Li2CdGeSe2Te2 in Fmm2, orthorhombic, -1% (010) biaxial strain by HSE → average volume per atom 27.3 Å^3/atom
BeHg2Zn2Te5 in R3m, rhombohedral by DD-r2SCANH+SOC → calculated minimum direct band gap 0.935 eV
Ga4AlBN6 in R3, rhombohedral, pressure: 6 GPa by HSE → lowest zone-center optical phonon frequency (negative if imaginary) 167.7 cm⁻¹
CuS in P63mc, hexagonal, -2.4% (0001) biaxial strain by r²SCAN (remark: without LO-TO splitting) → highest optical phonon frequency at Γ 334 cm⁻¹; vs expt.: CuS (hexagonal covellite, P63/mmc): highest zone-centre phonon = 474.6 cm⁻¹ (powder, nanostructure, Raman spectroscopy)
CdZn2O3 in Cmc21, orthorhombic by PET-MAD-S 1.6 (machine-learned potential) → average lattice thermal conductivity at 300 K 10.71 W/(m K), average lattice thermal conductivity of the isotopically pure crystal at 300 K 11.27 W/(m K)
Pt3TeS3Se2 in P3m1, trigonal by r2SCAN+D3(BJ) → lowest zone-center optical phonon frequency (negative if imaginary) 29.07 cm⁻¹
Cu3Si in P63/mmc, hexagonal by r²SCAN → basal-plane resistivity due to electron-phonon scattering at 300 K 6.475 micro-ohm cm, phonon-limited resistivity along the c axis at 300 K 5.484 micro-ohm cm, e-ph coupling constant 0.280, electron mean free path λ (300 K) 14.93 nm; vs expt.: Cu3Si (phase not stated): resistivity = 53 μΩ cm (film, 293 K)
ZrHf2SSe5 in P3m1, trigonal, pressure: 1.5 GPa by r2SCAN+rVV10 → calculated VBM–CBM gap 0.57 eV